{"compound": "rhombohedral Ag2CuMg4", "space_group": "R-3m", "system": "neutral Ag monovacancy, 28-atom cell", "method": "PBEsol", "density of states within about 0.4 eV of the Fermi level [states/eV per atom]": 0.336}
{"compound": "AgAuCl4", "space_group": "C2/c", "system": "sheet, 1 layer", "method": "HSE06+D3", "computed smallest direct gap [eV]": 2.415}
{"compound": "monoclinic As3Bi5Te6", "space_group": "Pm", "method": "PET-OMat-S+D3(BJ) (machine-learned potential)", "bulk modulus [GPa]": 42}
{"compound": "cubic CoMn2Sb", "space_group": "F-43m", "system": "(110) slab, 4.2 Å film", "method": "LDA", "net magnetic moment [μB/atom]": 2.23}
{"compound": "wolframite-type MgMoO4", "system": "Hf dopant on a Mo site, 1 in 4", "method": "HSE06", "remark": "doubtful: it includes the strain energy of another functional's geometry", "substitution energy [eV]": 0.10}
{"compound": "orthorhombic Ba5In4S7Te4", "space_group": "Imm2", "system": "Ga dopant on an In site (next to 2 S), 1 in 8", "method": "HSE06", "lattice constant a [Å]": 4.386, "lattice constant b [Å]": 39.44, "lattice constant c [Å]": 7.397, "mean distance from the doped site to its 2 nearest neighbours [Å]": 2.254, "change in volume per atom [%]": -0.779}
{"compound": "tetragonal BaGa3Pt", "space_group": "I4mm", "system": "neutral Ga on the Pt site, 25-atom cell", "method": "LDA", "density of states within about 0.4 eV of the Fermi level [states/eV per atom]": 0.476}
{"compound": "tetragonal CoSi2WZr", "space_group": "I-4m2", "system": "neutral Co monovacancy, 25-atom cell", "method": "optB88-vdW", "density of states within about 0.4 eV of the Fermi level [states/eV per atom]": 0.922, "spin polarisation near the Fermi level [%]": -12.36, "net spin moment of the cell [μB]": 5.246, "largest spin moment on one atom [μB]": 0.874}
{"compound": "monoclinic Ga5InS2Te4", "space_group": "Cm", "system": "two-dimensional (2D) nanosheet, 2 layers", "method": "rVV10", "computed smallest direct gap [eV]": 0.996}
{"compound": "Cd2Si2SbAs3", "space_group": "C2", "method": "r²SCAN", "bulk modulus [GPa]": 63}
{"compound": "cubic BaSi2", "space_group": "P4332", "system": "Bi dopant on a Si site, 1 in 32", "method": "MS-PBEl", "remark": "doubtful: it includes the strain energy of another functional's geometry", "substitution energy [eV]": 0.49}
{"compound": "trigonal PdSc6Si2", "space_group": "P31m", "system": "Ge dopant on a Si site, 1 in 6", "method": "HSE06", "remark": "doubtful: the cells may differ in a second way, such as a distortion that only some of them made, so their differences needn't come from the stated change", "substitution energy [eV]": -0.44}
{"compound": "rock-salt SrO", "space_group": "Fm-3m", "system": "Lu substituting for Sr, 1 in 16", "method": "r²SCAN", "remark": "doubtful: the moment doesn't fit the electron count, so bands are partly filled on this k-mesh", "net spin moment of the cell [μB]": 0.776, "largest spin moment on one atom [μB]": 0.029}
{"compound": "hexagonal BN", "system": "two-dimensional (2D) nanosheet, 2 layers", "method": "HSEsol", "computed smallest direct gap [eV]": 6.042, "observed": "BN (hexagonal (h-BN), P63/mmc): smallest direct gap 6.45 eV (film, doped, 300 K, photocurrent excitation spectroscopy)"}
{"compound": "monoclinic Co2Ni3Pt5", "space_group": "C2/m", "system": "(100) slab, 16.3 Å film", "method": "r²SCAN", "net magnetic moment [μB/atom]": 0.89}
{"compound": "trigonal CrCs2I6Li", "space_group": "P-3m1", "system": "S dopant on an I site, 1 in 18", "method": "PBEsol", "net spin moment of the cell [μB]": 8, "largest spin moment on one atom [μB]": 3.024}